Crystal; Space group; System; experiment; Theory; Remark; Result
tetragonal PtCoTi6; #139; biaxially strained by +2% in the (001) plane, cell otherwise fixed; -; r2SCAN+SOC; doubtful: the average over energy may be far from the value at the Fermi level itself, and can even change the other way; average DOS within approximately ±0.2 eV of the Fermi level 1.234 states/eV per atom
OsCl4; Cmmm; +2% biaxial strain in the (001) plane, other dimensions held; -; PET-OMat-S+D3(BJ) (machine-learned potential); -; "strain energy E_s 0.734 meV per atom; average of the two in-plane principal stresses (tension taken as positive) 0.314 GPa"
Ag3InAl2Se6; I212121; -; -; MACE-MPA-0 (machine-learned potential); -; bulk modulus B_0 47 GPa
SrLiSeF; P4/nmm; -; -; r²SCAN; -; m_e* 0.48 m₀
Co2PtAl4; R-3m; -; -; PBEsol; -; "elastic modulus C33 278.3 GPa; elastic modulus C44 90.85 GPa; ν (Hill average) 0.253; polycrystalline P-wave velocity 6.248 km s⁻¹; transverse wave speed c_T in a polycrystalline solid 3.592 km s⁻¹; Debye temperature Θ_D from the average sound velocity 500.4 K"
rhombohedral CrLa2MgO6; #148; (0001) in-plane biaxial strain of -0.8%; -; r²SCAN; -; "unit-cell edge length a 5.485 Å; lattice constant c 13.37 Å; crystal density 6.438 g/cm3; ⟨d_NN⟩ 2.021 Å; shortest O–neighbor distance in the first coordination shell 1.909 Å; longest O–X distance (X = first-shell neighbor) 2.018 Å"
orthorhombic In2Au3Pd3; #47; -1.5% strain applied along the [001] axis; -; TPSS; doubtful: the k-mesh, or the interpolation on it, may be too coarse; average DOS within approximately ±0.2 eV of the Fermi level 0.375 states/eV per atom
ZnCdHg4S2Se4; Cm; +1.5% biaxial strain in the (100) plane; -; HSE06; -; computed VBM–CBM gap 0.6 eV
cubic Laves phase Pt2Pu; -; -; volume 18.53 Å³/atom (diffraction); r²SCAN; -; average volume per atom 19 A^3/atom
Au7Cu2In2; Immm; +3% biaxial strain in the (001) plane, other dimensions held; -; r²SCAN; -; "average DOS within approximately ±0.4 eV of the Fermi level 0.312 states/eV per atom; average of the two in-plane principal stresses (tension taken as positive) 6.409 GPa"
tetragonal KRbH2I4; #97; ordered I422 structure with 33% unlike-atom pairs; -; MACE-MPA-0 (machine-learned potential); -; configurational energy relative to the ordered I422 structure containing 100% unlike pairs -1.058 meV per atom
triclinic Pd4Mn; #2; -0.5% strain applied along the [010] axis; -; PBEsol+DMFT; -; "maximum dynamically screened moment of a d shell in the paramagnetic state 4.142 μ_B; largest instantaneous d-electron local moment 4.214 μ_B"
trigonal Mn3HgSe3Te; #156; ferromagnetic (11-20) planes stacked antiferromagnetically; -; r²SCAN; -; "crystal density 5.510 g/cm3; ⟨d_NN⟩ 2.586 Å"
Pd2Co3Pt2Ni; I-4m2; +1.5% biaxial strain in the (100) plane; -; r2SCAN+rVV10; doubtful: the cells may differ in a second way, such as a distortion that only some of them made, so their differences needn't come from the stated change; average DOS within approximately ±0.2 eV of the Fermi level 0.901 states/eV per atom
tetragonal Zn3Co4Mg; #123; -; -; PBEsol; -; net spin moment 0.6 Bohr magnetons per atom
monoclinic InHOSe; #11; -; -; PBEsol; -; formation energy from the elements -1.0 eV per atom
rhombohedral IrRbF6; #166; -; -; LDA; -; largest local magnetic moment (spin contribution) 0.858 μ_B
Cu6SnO8; Fm-3m; -; -; r²SCAN; -; average volume per atom 13 A^3/atom
cubic Cu2TlRbH4; #216; -; -; PBEsol; -; formation energy from the elements 0.0 eV per atom
tetragonal Ni5Pd4; #87; -; -; PBEsol; -; "crystal density 10.57 g/cm3; ⟨d_NN⟩ 2.487 Å; unit-cell edge length a 9.203 Å; lattice constant c 2.668 Å; mean distance between the palladium site and the 13 closest atoms 2.703 Å"
TiNiGeSi; Pmn21; -; -; PBEsol+DMFT; -; "maximum dynamically screened moment of a d shell in the paramagnetic state 0.019 μ_B; largest instantaneous d-electron local moment 1.639 μ_B; mass enhancement factor 1.143"
Co2O3; Ia-3; -; -; PBEsol; without LO-TO splitting; highest optical phonon frequency at Γ 696 cm⁻¹
rhombohedral AlNaS2; #160; constrained to the AgAlS2 lattice; -; PBEsol; -; computed VBM–CBM gap 2.5 eV
Zr2MnIr2NiAl2; P-4m2; -; -; HSE06; -; average DOS within approximately ±0.2 eV of the Fermi level 0.275 states/eV per atom